First-principles data

Calculations on Au₂BaGeTe₄ (space group I222) with mTASK yield an electron band mass of 0.38 m0.

With PBEsol, we obtain for ordered Cd₀.₅Zn₀.₅S₀.₂₅Te₀.₅Se₀.₂₅ (space group Pm) (remark: doubtful: the gap is so narrow that the bands may be crossed or inverted) a calculated energy band gap of 0.13 eV.

With optB88-vdW, we obtain for Cd₂AsI (space group I-42d) (at 1 GPa) (remark: without LO-TO splitting) a highest Γ-point phonon frequency of 256 cm⁻¹.

Calculations on ZnRh₃Sr₂ (space group R-3m) with rev-vdW-DF2 yield a density of states N(E) averaged over approximately EF ± 0.4 eV of 0.911 states/eV per atom.

Calculations on CoW₂Ti (space group Imm2) with PBEsol (remark: without LO-TO splitting) yield a highest Γ-point phonon frequency of 305 cm⁻¹.

Calculations on GaAlSc (space group Cmcm) (on the lattice of ScAlSi) with r2SCAN yield a density of states N(E) averaged over approximately EF ± 0.2 eV of 0.469 states/eV per atom, a direction-averaged ωp of 4.354 eV and a direction-averaged ρλ of 14.29 10⁻¹⁶ Ω m².

With r2SCAN, we obtain for rutile titanium dioxide (space group P4₂/mnm) an a-axis length of 4.597 angstrom, a c lattice constant of 2.954 angstrom, a density of 4.250 g/cc and a nearest-neighbor distance averaged over all atoms of 1.948 angstrom. Experiment gives it a = 4.59, c = 2.96 Å (powder, X-ray diffraction) and a density of 4260 kg/m³ (rutile, 298 K).

With TM, we obtain for ordered Mg₀.₄Zn₀.₆Te (space group I-4m2) (remark: doubtful: it includes the strain energy of another functional's geometry) a formation energy from the elements of -0.53 eV atom⁻¹.

With PET-OMAD-S (machine-learned potential), we obtain for Ga₂PdPt₃Y₂ (space group P3m1) an elastic modulus C44 of 42.95 GPa, a Poisson's ratio from the Hill-averaged bulk and shear moduli of 0.345, a polycrystalline longitudinal sound velocity of 4.027 km s⁻¹, a transverse elastic wave velocity in the polycrystal of 1.960 km s⁻¹ and a Debye temperature from elastic constants of 249.0 K.

With r2SCAN, we obtain for MoMgSe₄ (space group P2/c) a formation energy from the elements of -0.55 eV atom⁻¹.

With HSE06, we obtain for PtTa (space group P4/nmm) (-1.5% biaxial strain in the (100) plane) a density of states N(E) averaged over approximately EF ± 0.2 eV of 0.331 states/eV per atom, a mean carrier speed at the Fermi energy of 7.252 10⁵ m/s, a strain energy of 6.011 meV atom⁻¹ and a mean in-plane stress σ∥ (positive = tensile) of -3.919 GPa.

With PET-MAD-S 1.6+D3(BJ) (machine-learned potential), we obtain for ordered Hg₀.₅Zn₀.₅Se (space group P-4m2) an elastic modulus C44 of 28.12 GPa, a Poisson's ratio from the Hill-averaged bulk and shear moduli of 0.340, a polycrystalline longitudinal sound velocity of 3.474 km s⁻¹, a transverse elastic wave velocity in the polycrystal of 1.712 km s⁻¹ and a Debye temperature from elastic constants of 194.2 K.

With PBEsol, we obtain for Cu₂FeSr₃O₆ (space group C2/m) (remark: without LO-TO splitting) a highest Γ-point phonon frequency of 560 cm⁻¹.

With PET-OMAD-S (machine-learned potential), we obtain for Al₆As₅N (space group P31m) a formation energy from the elements of -0.52 eV atom⁻¹.

Calculations on C₃Si₁₁ (space group R3m) with PET-OMAD-S (machine-learned potential) yield a V/N of 15.4 Å^3/atom.

With LDA, we obtain for Y2HfTi3Ir4 (space group C222) (+1.6% uniaxial strain along [100]) a V/N of 18.9 Å^3/atom.

Calculations on ordered Cd₀.₂Hg₀.₈Se₀.₄Te₀.₆ (space group I-4m2) with rev-vdW-DF2 yield a V/N of 33.4 Å^3/atom.

Calculations on Sn₄PbSeTe₄ (space group I4mm) with PET-OMAD-S (machine-learned potential) yield a frequency of the lowest Γ-point optical mode (negative values denote imaginary frequencies) of -61.31 cm⁻¹.

Calculations on Al₂B₃N₅ (space group Imm2) (+2% biaxial strain in the (001) plane, other dimensions held) with B1WC yield a calculated Eg^dir of 4.427 eV.

Calculations on dinickel germanide (space group P6₃/mmc) (+0.5% biaxial strain in the (11-20) plane) with r2SCAN yield a frequency of the lowest Γ-point optical mode (negative values denote imaginary frequencies) of 96.69 cm⁻¹.

With r2SCAN, we obtain for Al₂Fe₂ReCr₃ (space group Fmmm) a V/N of 11.9 Å^3/atom.

Calculations on ordered MgSe₀.₇₅Te₀.₂₅ (space group Cm) (+0.5% uniaxial strain along [010]) with r2SCAN yield an a-axis length of 15.78 angstrom, a lattice constant b of 4.336 angstrom, a c lattice constant of 7.439 angstrom, a density of 3.412 g/cc, a nearest-neighbor distance averaged over all atoms of 2.604 angstrom and a shortest center-to-vertex distance in the Mg coordination polyhedron of 2.568 angstrom.

With r2SCAN, we obtain for InScNa₂I₆ (space group R3) a density of 4.055 g/cc, a nearest-neighbor distance averaged over all atoms of 3.010 angstrom, an a-axis length of 7.921 angstrom, a c lattice constant of 21.87 angstrom and an avg. 1NN shell distance (I site) of 3.124 angstrom.

With LAK, we obtain for LuSc₃O₆ (space group P3m1) (remark: doubtful: it includes the strain energy of another functional's geometry) a formation energy from the elements of -3.75 eV atom⁻¹.